compound & symmetry & case & method & remark & result & measured \\
\hline
AlWO4 & C2/m & - & r2SCAN meta-GGA & - & modulus of rigidity (Hill average) 154.1 GPa; Hill-averaged Young's modulus 387.9 GPa; Hill-averaged Poisson ratio 0.259; isotropic aggregate V_P 7.864 km/s; polycrystalline transverse sound velocity 4.486 km/s & - \\
PtSnTiS6 & R3 & (0001)-plane biaxial strain: +2.4% & r2SCAN+D3(BJ) & - & calculated energy band gap 0.50 eV & - \\
AlFeLa2O6 & I4/m & (001)-plane biaxial strain: +1.5% & HISS & not the ground state & volume per atom 11.6 Å3/atom & - \\
HfScN2 & P6_3/mmc & - & HISS & without LO-TO splitting & maximum zone-center phonon frequency (no LO-TO splitting) 647 cm^-1 & - \\
SnHgLi2SeTe3 & Cm & +0.8% axial strain in the [010] direction & LAK & - & calculated smallest valence-to-conduction band gap at the same k-point 0.996 eV & - \\
AgKSe & P4/nmm & - & HSE06 hybrid DFT & - & volume per atom 26.5 Å3/atom & volume = 25.84 Å³/atom (diffraction) \\
Hf3Ba3Sb5P & Cm & - & optPBE-vdW & - & E_form -0.83 eV per atom & - \\
Cd2TlPd6Pt3 & C2/m & - & SOGGA & - & volume per atom 15.6 Å3/atom & - \\